Simulation summary

Au4Cu5Zn (C2/m); HSEsol; calculated E_gap 0.00 eV
Pt₃In (P6₃/mmc), (0001) surface plane, 9.2 Å thick film; OFR2; calculated E_gap 0.00 eV [experimental value: bulk Pt3In (Cu3Au type, Pm-3m): band gap = 0 eV (a metal, no gap)]
γ-MnO₂ (C2/m), (001) surface plane, 15.0 Å thick film; HISS (remark: not the ground state); calculated E_gap 2.37 eV [experimental value: bulk MnO2 (β): band gap = 0.26 eV (thermal gap from intrinsic conduction, intrinsic conductivity vs temperature)]
Nb₄WSi₃ (I4/mcm); HISS; calculated E_gap 0.00 eV
güggenite (MgCu₂O₃), (010) surface plane, 4.7 Å thick film; r²SCAN; calculated E_gap 0.00 eV [experimental value: bulk MgCu2O3 (Pmmn): band gap = 1.0 eV]
Sc4WRu5 (P4/mmm), (110) surface, 8.9 Å film; optB88-vdW; calculated E_gap 0.00 eV
BaIrPdO₆ (P312), (11-20) surface plane, 5.2 Å thick film; HSE06 (remark: doubtful); calculated E_gap 1.17 eV
Mn₃C (Pnma); PBEsol+DMFT; calculated E_gap 0.00 eV